First-principles data

rhombohedral Zn3Mg4O7 [R3m, No. 160] by rigid-ion Morse (force field) -> Voigt–Reuss–Hill shear modulus 105.8 GPa, Young's modulus (Voigt–Reuss–Hill average) 264.6 GPa, total energy with respect to the R-3m configuration with 43% unlike-atom pairs 0.135 meV/atom, VRH Poisson's ratio 0.251, v_L (polycrystal) 7.855 km s⁻¹, polycrystalline transverse sound velocity 4.528 km s⁻¹
Cs2SnBr6 [Fm-3m], on the lattice of Cs2SnI6 by PET-MAD-S 1.6 (machine-learned potential) -> Voigt–Reuss–Hill shear modulus 3.35 GPa, Young's modulus (Voigt–Reuss–Hill average) 7.28 GPa, elastic constant C11 7.78 GPa, elastic constant C12 0.49 GPa, elastic constant C44 3.18 GPa, VRH Poisson's ratio 0.085
cubic GeHfO4 [F-43m, No. 216] by SevenNet-l3i5 (machine-learned potential) -> Voigt–Reuss–Hill shear modulus 17.73 GPa, Young's modulus (Voigt–Reuss–Hill average) 49.89 GPa, elastic constant C11 105.2 GPa, elastic constant C12 82.04 GPa, elastic constant C44 23.62 GPa, VRH Poisson's ratio 0.407
fluorite-type tin dioxide by SevenNet-0 (machine-learned potential) -> Voigt–Reuss–Hill shear modulus 58.56 GPa, Young's modulus (Voigt–Reuss–Hill average) 159.6 GPa, elastic constant C11 435.6 GPa, elastic constant C12 72.61 GPa, elastic constant C44 20.72 GPa, VRH Poisson's ratio 0.363; vs measured: SnO2 (P42/mnm): shear modulus 101.7 GPa, Young's modulus 263 GPa (298 K), Poisson's ratio 0.29 (single crystal, Voigt-Reuss-Hill average of ultrasonic elastic constants)
trigonal SnSSe [P3m1, No. 156] by PBE+D3(BJ) -> Voigt–Reuss–Hill shear modulus 21.68 GPa, Young's modulus (Voigt–Reuss–Hill average) 53.69 GPa, elastic constant C11 113.2 GPa, elastic constant C12 31.01 GPa, elastic constant C13 13.69 GPa
orthorhombic TiNb3O8 [Cmmm, No. 65] by MACE-MPA-0 (machine-learned potential) -> Voigt–Reuss–Hill shear modulus 82.00 GPa, Young's modulus (Voigt–Reuss–Hill average) 219.7 GPa
Mg3ZnO4 [Cmmm] by RPBE -> Voigt–Reuss–Hill shear modulus 105.5 GPa, Young's modulus (Voigt–Reuss–Hill average) 255.2 GPa
tetragonal Co2NCl [P-4m2, No. 115] by PET-OMat-S (machine-learned potential) -> Voigt–Reuss–Hill shear modulus 24.39 GPa, Young's modulus (Voigt–Reuss–Hill average) 67.05 GPa, VRH Poisson's ratio 0.375, v_L (polycrystal) 4.783 km s⁻¹, polycrystalline transverse sound velocity 2.141 km s⁻¹, elastic-constant Debye temperature T_D 305.4 K
hexagonal Rh3ZrB2 [P6/mmm, No. 191] by SevenNet-l3i5 (machine-learned potential) -> Voigt–Reuss–Hill shear modulus 66.69 GPa, Young's modulus (Voigt–Reuss–Hill average) 182.5 GPa, elastic constant C11 320.2 GPa, elastic constant C12 171.6 GPa, elastic constant C13 208.7 GPa, elastic constant C33 262.6 GPa
Sc2InN3 [I4/mmm] by PET-MAD-S 1.6 (machine-learned potential) -> Voigt–Reuss–Hill shear modulus 131.3 GPa, Young's modulus (Voigt–Reuss–Hill average) 319.7 GPa, elastic constant C11 387.0 GPa, elastic constant C12 64.79 GPa, elastic constant C13 118.7 GPa, elastic constant C33 321.4 GPa
monoclinic NbSc2SbO8 [Cm, No. 8] by MACE-MPA-0 (machine-learned potential) -> Voigt–Reuss–Hill shear modulus 53.30 GPa, Young's modulus (Voigt–Reuss–Hill average) 142.6 GPa, VRH Poisson's ratio 0.338, v_L (polycrystal) 7.163 km s⁻¹, polycrystalline transverse sound velocity 3.548 km s⁻¹, elastic-constant Debye temperature T_D 490.3 K
B20 cobalt monosilicide [P213, No. 198] by DFT (PBEsol) -> Voigt–Reuss–Hill shear modulus 127.8 GPa, Young's modulus (Voigt–Reuss–Hill average) 325.9 GPa, elastic constant C11 405.5 GPa, elastic constant C12 158.9 GPa, elastic constant C44 131.0 GPa, VRH Poisson's ratio 0.275; vs measured: C11 345.3 GPa (single crystal, 300 K), C12 131.3 GPa (single crystal, 300 K), C44 115.9 GPa (single crystal, 300 K)
rhombohedral CoMnV2Sb2 [R3m, No. 160] by MACE-MPA-0 (machine-learned potential) -> Voigt–Reuss–Hill shear modulus 39.56 GPa, Young's modulus (Voigt–Reuss–Hill average) 109.1 GPa, elastic constant C11 205.2 GPa, elastic constant C12 125.4 GPa, elastic constant C13 130.7 GPa, elastic constant C33 171.5 GPa
rhombohedral Sc5N3P2 [R-3m, No. 166] by PET-OMat-S (machine-learned potential) -> Voigt–Reuss–Hill shear modulus 88.60 GPa, Young's modulus (Voigt–Reuss–Hill average) 221.3 GPa, elastic constant C11 239.0 GPa, elastic constant C12 97.42 GPa, elastic constant C13 92.78 GPa, elastic constant C33 279.0 GPa
ScAlO3 [R3], R3 order with 62% unlike pairs by MACE-MPA-0 (machine-learned potential) -> Voigt–Reuss–Hill shear modulus 96.25 GPa, Young's modulus (Voigt–Reuss–Hill average) 247.3 GPa, ω_max(Γ) of the simulation cell 721.8 cm-1, total energy with respect to the R32 configuration with 75% unlike-atom pairs -2.975 meV/atom, VRH Poisson's ratio 0.285, v_L (polycrystal) 9.081 km s⁻¹; vs measured: ScAlO3 (perovskite, Pnma): shear modulus 140 GPa (isotropic aggregate value), longitudinal speed of sound 10.08 km/s (isotropic aggregate)
tetragonal ordered Mg0.5Hg0.5Se [P-4m2, No. 115] by PET-OMAD-S (machine-learned potential) -> Voigt–Reuss–Hill shear modulus 13.33 GPa, Young's modulus (Voigt–Reuss–Hill average) 36.58 GPa, elastic constant C11 71.33 GPa, elastic constant C12 32.01 GPa, elastic constant C13 42.34 GPa, elastic constant C33 53.21 GPa
hexagonal strontium hydride chloride (SrHCl) [P63/mmc, No. 194] by PET-OMAD-S (machine-learned potential) -> Voigt–Reuss–Hill shear modulus 32.28 GPa, Young's modulus (Voigt–Reuss–Hill average) 76.79 GPa, elastic constant C11 98.36 GPa, elastic constant C12 41.35 GPa, elastic constant C13 3.16 GPa, elastic constant C33 87.00 GPa
Ag2InGaTe4 [Ama2] by PET-OMat-S (machine-learned potential) -> Voigt–Reuss–Hill shear modulus 11.61 GPa, Young's modulus (Voigt–Reuss–Hill average) 31.43 GPa, ω_max(Γ) of the simulation cell 191.2 cm-1, energy relative to the I-4 ordering 42.51 meV/atom, VRH Poisson's ratio 0.354, v_L (polycrystal) 3.028 km s⁻¹
tetragonal SnZrPb2O6 [P4/mmm, No. 123] by DFT (PBEsol) -> Voigt–Reuss–Hill shear modulus 83.11 GPa, Young's modulus (Voigt–Reuss–Hill average) 213.9 GPa, elastic constant C11 277.6 GPa, elastic constant C12 134.2 GPa, elastic constant C13 95.39 GPa
cubic Fe2Th [Fd-3m, No. 227], in the unit cell of ThOs2 by PET-OMat-S (machine-learned potential) -> Voigt–Reuss–Hill shear modulus 22.50 GPa, Young's modulus (Voigt–Reuss–Hill average) 64.30 GPa, elastic constant C11 174.8 GPa, elastic constant C12 139.6 GPa, elastic constant C44 26.49 GPa, VRH Poisson's ratio 0.429
hexagonal potassium bismuthide [P63/mmc, No. 194] by DFT (PBE) -> Voigt–Reuss–Hill shear modulus 5.72 GPa, Young's modulus (Voigt–Reuss–Hill average) 14.50 GPa, elastic constant C11 20.32 GPa, elastic constant C12 8.87 GPa, elastic constant C13 2.96 GPa, elastic constant C33 23.07 GPa
cubic Zr2CO [Fd-3m, No. 227] by SevenNet-0 (machine-learned potential) -> Voigt–Reuss–Hill shear modulus 79.30 GPa, Young's modulus (Voigt–Reuss–Hill average) 209.2 GPa, ω_max(Γ) of the simulation cell 567.5 cm-1, energy relative to the R-3m ordering 6.582 meV/atom
monoclinic ordered ScMg0.5Cd0.5AlO4 [Pm, No. 6] by MACE-MPA-0 (machine-learned potential) -> Voigt–Reuss–Hill shear modulus 54.60 GPa, Young's modulus (Voigt–Reuss–Hill average) 146.8 GPa, VRH Poisson's ratio 0.344, v_L (polycrystal) 7.421 km s⁻¹, polycrystalline transverse sound velocity 3.617 km s⁻¹, elastic-constant Debye temperature T_D 534.2 K
Ti3W3Sb2 [R32] by PET-MAD-S 1.6 (machine-learned potential) -> Voigt–Reuss–Hill shear modulus 91.23 GPa, Young's modulus (Voigt–Reuss–Hill average) 233.4 GPa, elastic constant C11 299.3 GPa, elastic constant C12 117.2 GPa, elastic constant C13 120.5 GPa, elastic constant C33 270.5 GPa